EAM (force field) run on NiAg (R-3m), at 1.5 GPa finished: volume = 14.4 Å³ per atom
PET-OMat-S (machine-learned potential) run on monoclinic indium disilicate (In2Si2O7) (C2/m, No. 12), +1.5% biaxial strain in the (100) plane finished: energy relative to the unstrained cell = 3.996 meV/atom, mean in-plane stress, positive in tension = 3.368 GPa
HSE06@PBE run on zinc-blende aluminum antimonide, +2.4% biaxial strain in the (111) plane finished: theoretical band gap = 1.30 eV [measured: unstrained AlSb (zincblende, F-43m): band gap 1.6 eV (0 K)]
PET-OMat-S+D3(BJ) (machine-learned potential) run on monoclinic ordered Cd0.5Hg0.5ClBr (P21/m, No. 11), +1.6% uniaxial strain along [010] (remark: doubtful: this method may have relaxed the cell to another structure than the given one) finished: volume = 28.8 Å³ per atom
DFT (LDA) run on rhombohedral ordered Zr0.5Hf0.5N (R-3m, No. 166) finished: theoretical band gap = 0.00 eV
PET-OMAD-S (machine-learned potential) run on orthorhombic yttrium trifluoride (YF3) (Pnma, No. 62) (remark: doubtful: it relaxed to a cell whose proportions differ from the given one's by over 8%) finished: volume = 11.8 Å³ per atom [measured: volume 11.96 Å³/atom (diffraction)]
DFT (LDA) run on trigonal PtTiHfSe6 (P3m1, No. 156) (remark: doubtful: it includes the strain energy of another functional's geometry) finished: energy of formation = -0.94 eV per atom
SCAN run on orthorhombic W2TeO9 (Cmmm, No. 65), +1.5% shear strain between [100] and [001] (remark: doubtful) finished: mean electron mass = 0.26 electron masses